Ba2LaAg3O7 (space group Pmmm) by PET-OMat-S (machine-learned potential) (remark: without LO-TO splitting) → highest optical phonon frequency at Γ 616 1/cm
cuprite dicopper oxide, under biaxial strain of +2.4% in the (001) plane by DFT-PBEsol → calculated band-gap energy 0.47 eV; vs experimental value: unstrained Cu2O (cuprite, Pn-3m): band gap = 2.17 eV (single crystal, 1.2 K, optical absorption)
ordered Si0.125Ge0.875 (space group P-43m), under biaxial strain of -1.6% in the (111) plane by DFT-PBEsol → energy difference ΔE with respect to the unstrained lattice 6.603 meV/atom, mean in-plane stress σ_∥ (positive = tensile) -2.967 GPa
As2Se3 (arsenic(III) selenide) (space group C2/m), under biaxial strain of +1% in the (100) plane by PBE+D3(BJ) → V/N 23.2 Å3/atom; vs experimental value: unstrained As2Se3 (C2/m): volume = 23.13 Å³/atom (diffraction)
ordered GaTe0.25Se0.25S0.5, two-dimensional structure, biaxial strain ε_∥ = +2% by DFT-r2SCAN → calculated band-gap energy 1.80 eV
Mg5ZnTe6 (space group P31m) by DFT-PBE → harmonic mean of the directional hole effective masses 0.411 m_0
Ta2Nb3N5 (space group C2/m) by MACE-MPA-0 (machine-learned potential) → formation energy per atom -0.97 eV/atom
Fe3WO6 (space group P-1) by DFT-r2SCAN → highest spin magnetic moment among all atomic sites 3.650 μB
hcp Al (space group P63/mmc) by DFT-r2SCAN (remark: without LO-TO splitting) → highest optical phonon frequency at Γ 334 1/cm
LuAlO3 (lutetium orthoaluminate) (space group C2/m) by DFT-PBE (remark: doubtful) → harmonic mean of the directional hole effective masses 1.201 m_0
ZrSiO4 (space group F-43m) by DFT-r2SCAN → Poisson's ratio (Voigt–Reuss–Hill average) 0.411, longitudinal sound velocity v_l (polycrystalline) 7.976 km/s, isotropic aggregate V_S 3.102 km/s, Debye temperature from elastic constants 366.4 K; vs experimental value: ZrSiO4 (zircon (metamict)): transverse speed of sound = 4.086 km/s (298 K, metamict, radiation-damaged; Hill average, ultrasonic pulse); ZrSiO4 (zircon, I41/amd): Poisson's ratio = 0.25 (298 K), Debye temperature = 725 K (derived from elastic constants); ZrSiO4 (zircon, metamict): longitudinal speed of sound = 8.308 km/s (single crystal, 298 K, metamict (radiation-damaged), Hill average from single-crystal elastic constants, ultrasonic pulse)
NbTaC2 (space group P4/mmm) by DFT-r2SCAN → density ρ 11.04 g/cc, average nearest-neighbor distance 2.237 Å, a-axis length 3.164 Å, cell parameter along the c axis 4.473 Å, mean distance between the niobium site and the 6 closest atoms 2.237 Å
W2O3S3 (space group Cmm2), +0.5% axial strain in the [010] direction by PBE+D3(BJ) → a-axis length 7.202 Å, b 9.128 Å, cell parameter along the c axis 5.421 Å, density ρ 4.770 g/cc, average nearest-neighbor distance 1.987 Å, minimum distance from W to its nearest neighbors 1.710 Å
Mg3SeTe2 (space group Imm2), +2.25% equibiaxial strain in (010), other strain components zero by DFT-PBEsol → energy difference ΔE with respect to the unstrained lattice 8.248 meV/atom, mean in-plane stress σ_∥ (positive = tensile) 1.857 GPa
GaAlNP (space group P3m1), +1% biaxial strain in the (0001) plane by DFT-PBEsol → calculated band-gap energy 0.00 eV
rutile-type vanadium difluoride by MACE-MPA-0 (machine-learned potential) → V/N 13.0 Å3/atom; vs experimental value: volume = 12.44 Å³/atom (diffraction)
LiAgB2Si2 (space group P-3m1) by LDA (VWN) → calculated band-gap energy 0.00 eV
In2AlAsSb2 (space group Imm2), at p = 4.5 GPa by DFT-r2SCAN → maximum distance from Al to its first-shell neighbors 2.603 Å, volumetric change -7.083 %
orthorhombic zinc germanium dinitride, under biaxial strain of -1.5% in the (001) plane by PET-OMAD-S (machine-learned potential) → V/N 11.1 Å3/atom; vs experimental value: unstrained ZnGeN2 (Pna21): volume = 11.40 Å³/atom (diffraction)
Ga4I7 (space group R-3m) by PET-OMAD-S (machine-learned potential) → V/N 37.9 Å3/atom
ordered Ge0.5Si0.5O2 (space group C2) by HSE03 → calculated direct band gap 5.940 eV
ordered Co2Si0.75Ge0.25 (space group Pm), antiferromagnetic order between adjacent (010) planes by DFT-PBEsol → V/N 10.4 Å3/atom
ScIn2GaN4 (space group P3m1) by DFT-PBE → formation energy per atom -0.43 eV/atom
GaAlO3 (space group Cm), at 3 GPa by DFT-PBEsol → maximum distance from Ga to its first-shell neighbors 2.069 Å, volumetric change -1.605 %
Cs3As (space group Fm-3m), at 2 GPa by DFT (LDA) → V/N 35.1 Å3/atom; vs experimental value: Cs3As (P63cm) at ambient pressure: volume = 46.77 Å³/atom (293 K, diffraction)
Y2AlN3 (space group P6_3mc) by SevenNet-0 (machine-learned potential) → elastic stiffness c44 40.26 GPa
GaSbP6 (space group R3m), under biaxial strain of -2% in the (0001) plane by DFT-PBEsol → V/N 18.5 Å3/atom
BeZnSe2 (space group P3m1), shear strain of +1.5% between the [1-100] and [0001] directions by DFT-PBEsol → energy difference ΔE with respect to the unstrained lattice 0.433 meV/atom, shear stress 0.466 GPa
CrSBr (chromium sulfur bromide), two-dimensional structure, ΔL/L_0 = +2.4% along the in-plane direction orthogonal to a shortest lattice vector, other dimensions clamped by WC → magnetization M 1.00 μB/atom
SnPbSi6 (space group R3m) by PW91 (remark: doubtful) → elastic stiffness c44 33.93 GPa, Poisson's ratio (Voigt–Reuss–Hill average) 0.247, longitudinal sound velocity v_l (polycrystalline) 5.289 km/s, isotropic aggregate V_S 3.065 km/s, Debye temperature from elastic constants 348.9 K
MnPd2 (space group Pnma), +2% biaxial strain in the (001) plane by DFT-r2SCAN → calculated band-gap energy 0.00 eV
RbFe2Bi2 (space group I4/mmm), ferromagnetic by DFT-PBEsol → a-axis length 3.556 Å, cell parameter along the c axis 19.27 Å, density ρ 8.384 g/cc, average nearest-neighbor distance 2.799 Å